{"formula": "Mg2Cd2Zn2Te5S", "sg": "C2", "xc": "GGA-PBEsol", "ΔHf [eV atom⁻¹]": -0.58}
{"formula": "WS3", "sg": "P4/ncc", "xc": "HSE06+D3", "V/N [Å³/atom]": 24.2}
{"formula": "Sc2SbSe", "sg": "P4/mmm", "xc": "HSE", "lowest optical phonon frequency at Γ (imaginary shown as negative) [cm-1]": 64.35}
{"formula": "In5NP4", "sg": "R3m", "case": "-3% uniaxial strain along [0001]", "xc": "LDA", "computed energy gap [eV]": 0.00}
{"formula": "CrGeN₂", "sg": "P6₃/mmc", "xc": "PET-OMat-S (machine-learned potential)", "lowest optical phonon frequency at Γ (imaginary shown as negative) [cm-1]": 71.31}
{"formula": "VFeRhPt", "sg": "Pmmm", "case": "+0.5% uniaxial strain along [001]", "xc": "r2SCAN+rVV10", "remark": "doubtful", "net magnetic moment μ [Bohr magnetons per atom]": 0.42}
{"formula": "ordered Sc₀.₅In₀.₅N", "sg": "P4/nmm", "case": "(001) in-plane biaxial strain of -0.75%", "xc": "GGA-PBEsol", "ΔE vs. the undeformed cell [meV per atom]": 1.607, "mean in-plane stress σ∥ (positive = tensile) [GPa]": -2.753}
{"formula": "BaZnAg₃", "sg": "I4mm", "xc": "r²SCAN", "density of states within about 0.2 eV of the Fermi energy [states/eV per atom]": 0.383}
{"formula": "FeCN₂ (iron carbodiimide)", "sg": "R3̄m", "xc": "r²SCAN", "largest on-site spin moment [μ_B]": 3.495}
{"formula": "YAuGa", "sg": "P63/mmc", "xc": "HSEsol", "elastic-constant Debye temperature TD [K]": 300.9}
{"formula": "AgCuAl₂O₄", "sg": "P6̄m2", "case": "(0001) in-plane biaxial strain of -2.4%", "xc": "M06-SX", "computed Eg (direct) [eV]": 3.844}
{"formula": "ZrVGe", "sg": "I4/mmm", "xc": "PET-OMat-S (machine-learned potential)", "remark": "without LO-TO splitting", "highest phonon wavenumber at q = 0 (without LO–TO splitting) [cm-1]": 283}
{"formula": "Sr₅Al", "sg": "R32", "xc": "LDA", "remark": "doubtful: it includes the strain energy of another functional's geometry", "ΔHf [eV atom⁻¹]": 0.13}
{"formula": "Ba₄SbICl₄", "sg": "Cm", "case": "[010] axis strained uniaxially by +1%", "xc": "r²SCAN", "V/N [Å³/atom]": 39.1}
{"formula": "M-yttrium tantalate", "sg": "C2/c", "xc": "r²SCAN", "ΔHf [eV atom⁻¹]": -3.60, "experiment": "formation enthalpy -2067 kJ/mol, or -3.571 eV/atom (powder, 298 K, oxide melt solution calorimetry)"}
{"formula": "MgGeAs₂ (magnesium germanium arsenide)", "sg": "I4̄2d", "xc": "PET-OMat-S (machine-learned potential)", "V/N [Å³/atom]": 25.6}
{"formula": "ScZn2Ge", "sg": "P4/mmm", "xc": "LDA", "ΔHf [eV atom⁻¹]": -0.48}
{"formula": "TaNbCuAl₃", "sg": "R3m", "case": "[11̄00] axis strained uniaxially by +1%", "xc": "r²SCAN", "remark": "without LO-TO splitting", "highest phonon wavenumber at q = 0 (without LO–TO splitting) [cm-1]": 540}
{"formula": "Ti₄GaSn", "sg": "C2/m", "xc": "LDA", "density of states within about 0.2 eV of the Fermi energy [states/eV per atom]": 0.759}
{"formula": "LaTaO₄ (lanthanum tantalate)", "sg": "I4₁/amd", "xc": "PET-OMat-S (machine-learned potential)", "V/N [Å³/atom]": 16.8, "experiment": "LaTaO4 (Cmc21): volume 13.61 Å³/atom (diffraction)"}
{"formula": "WRuPtPd", "sg": "Pmmm", "xc": "r²SCAN", "density of states within about 0.2 eV of the Fermi energy [states/eV per atom]": 0.805, "mean magnitude of the group velocity on the Fermi surface [10⁵ m/s]": 3.390}
{"formula": "ordered In₀.₂Ga₀.₈N", "sg": "R3m", "xc": "r²SCAN", "remark": "without LO-TO splitting", "highest phonon wavenumber at q = 0 (without LO–TO splitting) [cm-1]": 736}
{"formula": "Y₂ZrP₃", "sg": "I4/mmm", "case": "(001) in-plane biaxial strain of -1%", "xc": "GGA-PBEsol", "remark": "without LO-TO splitting", "highest phonon wavenumber at q = 0 (without LO–TO splitting) [cm-1]": 337}
{"formula": "Ruddlesden-Popper Ba₂ZrO₄", "sg": "I4/mmm", "case": "(001) in-plane biaxial strain of -1.5%", "xc": "GGA-PBEsol", "ΔE vs. the undeformed cell [meV per atom]": 5.899, "mean in-plane stress σ∥ (positive = tensile) [GPa]": -3.919}